DFT results

LaYAuZn (space group F-43m, no. 216) | PBEsol+SOC | atomic volume 23.9 A^3/atom
ordered PbSe<sub>0.8</sub>Te<sub>0.2</sub> (space group C2/m, no. 12), uniaxially strained by +0.75% along [001] | HSE | calculated band gap 0.81 eV
Nb2Ni (space group I4/mcm) | r²SCAN | lowest optical-branch frequency at the BZ center (negative for an imaginary mode) 88.84 cm-1
HfCrN (space group P4/nmm, no. 129) | HISS | atomic volume 11.7 A^3/atom
TaCr2Mn (space group F-43m) | optB88-vdW | E<sub>form</sub> 0.00 eV/atom
CsMgH<sub>2</sub>F (space group P4/mmm, no. 123) | r²SCAN | atomic volume 15.1 A^3/atom
TiPdGe (space group P-6m2, no. 187) | TPSS | atomic volume 15.3 A^3/atom; vs observed: TiPdGe (P-62m): volume = 15.52 Å³/atom (293 K, diffraction)
ScCo<sub>2</sub>In (space group Fm-3m, no. 225) | HSE | polycrystalline Poisson's ratio ν (Hill average) 0.213 | polycrystalline longitudinal sound velocity 6.033 km s⁻¹ | speed of sound (shear waves, polycrystal) 3.643 km s⁻¹ | Debye temperature derived from elastic moduli 491.7 K
CdTlF6 (space group R-3) | r²SCAN+SOC | atomic volume 16.7 A^3/atom
MgCd<sub>2</sub>STe<sub>2</sub> (space group C2, no. 5) | r²SCAN (remark: doubtful) | atomic volume 27.8 A^3/atom
YSc<sub>3</sub>In<sub>2</sub>N<sub>6</sub> (space group P3m1, no. 156) | r²SCAN+D3(BJ)-ATM+SOC | calculated smallest valence-to-conduction band gap at the same k-point 1.353 eV
ZrPdCuSn (space group F-43m) | PET-MAD-S 1.6 (machine-learned potential) | G<sub>H</sub> 34.19 GPa | Hill-averaged Young's modulus 94.49 GPa | elastic stiffness coefficient c<sub>11</sub> 155.1 GPa | elastic stiffness coefficient c<sub>12</sub> 122.6 GPa | elastic stiffness coefficient c<sub>44</sub> 55.94 GPa | polycrystalline Poisson's ratio ν (Hill average) 0.382
SrCaAl4O8 (space group Pm) | vdW-DF | mixing energy relative to CaAl<sub>2</sub>O<sub>4</sub> and SrAl<sub>2</sub>O<sub>4</sub> in the P21/m structure 7.421 meV atom⁻¹
ordered AlP<sub>0.5</sub>As<sub>0.5</sub> (space group Pmc2<sub>1</sub>, no. 26) | r²SCAN | atomic volume 21.6 A^3/atom
W<sub>2</sub>RuNi (space group Pmm2, no. 25), uniaxially strained by -1% along [001] | AM05 | average Fermi velocity 3.610 10⁵ m/s | energy difference ΔE with respect to the unstrained lattice 1.648 meV atom⁻¹ | uniaxial stress (tension positive) -3.695 GPa
Ta<sub>2</sub>Nb<sub>2</sub>CN (space group P3m1, no. 156), (11-20) in-plane biaxial strain of -1% | HSE12s+SOC | atomic volume 13.3 A^3/atom
In<sub>2</sub>Ga<sub>2</sub>As<sub>3</sub>Sb (space group P3m1, no. 156) | SG4 | lowest optical-branch frequency at the BZ center (negative for an imaginary mode) 27.39 cm-1
Ba<sub>2</sub>HfTaO<sub>6</sub> (space group P4/mmm, no. 123) | r²SCAN+D3(BJ) | atomic volume 14.0 A^3/atom
GaAl<sub>5</sub>P<sub>6</sub> (space group C222, no. 21) | GGA-PBEsol | calculated band gap 1.46 eV
Pb<sub>3</sub>MgSe<sub>2</sub>Te<sub>2</sub> (space group R3m, no. 160), (10-10) in-plane biaxial strain of +2% | GFN1-xTB (tight binding) (remark: without LO-TO splitting) | highest phonon wavenumber at q = 0 (without LO–TO splitting) 234 cm-1
ZrSiC<sub>2</sub> (space group R3m, no. 160) | HSE | calculated smallest valence-to-conduction band gap at the same k-point 1.767 eV
CdI2-type VI<sub>2</sub> | HSE06+D3 | calculated band gap 3.54 eV
pyrite-type GeO<sub>2</sub> | HSE | atomic volume 8.5 A^3/atom; vs observed: GeO2 (P42/mnm): volume = 9.23 Å³/atom (diffraction)
MgAg<sub>2</sub>SnS<sub>4</sub> (space group P-42m, no. 111) | r²SCAN | atomic volume 23.8 A^3/atom
WOCl4 (space group I4) | rVV10 | atomic volume 23.1 A^3/atom; vs observed: volume = 23.94 Å³/atom (diffraction)
K<sub>2</sub>ScBO<sub>4</sub> (space group I-4, no. 82) | GGA-PBEsol | elastic stiffness coefficient c<sub>13</sub> 57.26 GPa | elastic stiffness coefficient c<sub>33</sub> 82.07 GPa | elastic stiffness coefficient c<sub>44</sub> 4.94 GPa | polycrystalline Poisson's ratio ν (Hill average) 0.405
Li<sub>2</sub>HfBr<sub>2</sub>I<sub>4</sub> (space group C2/m, no. 12) | GGA-PBEsol | lowest optical-branch frequency at the BZ center (negative for an imaginary mode) 14.49 cm-1 | ε<sub>∞</sub> (isotropic average) 4.230 | isotropically averaged refractive index n(λ → ∞) 2.057
MgPd5 (space group Cmmm), +2.4% biaxial strain in the (001) plane, other dimensions held | GGA-PBEsol | near-Fermi-level density of states (DOS, window half-width ≈ 0.2 eV) 1.107 states/eV per atom | energy difference ΔE with respect to the unstrained lattice 17.73 meV atom⁻¹ | mean biaxial stress (tension positive) 7.439 GPa
PdInSb (space group P3m1, no. 156) | HSE (remark: doubtful: it includes the strain energy of another functional's geometry) | E<sub>form</sub> -0.33 eV/atom
W<sub>2</sub>Ru (space group P4/mmm, no. 123) | r²SCAN+SOC | atomic volume 15.3 A^3/atom
SrZrO3 (space group Pnma), +6.75% shear strain between [010] and [100] | r²SCAN | lowest optical-branch frequency at the BZ center (negative for an imaginary mode) 78.25 cm-1 | ε<sub>∞</sub> (isotropic average) 4.261 | isotropically averaged refractive index n(λ → ∞) 2.064
NiCuSn<sub>4</sub> (space group P4/mmm, no. 123) | HISS | atomic volume 20.8 A^3/atom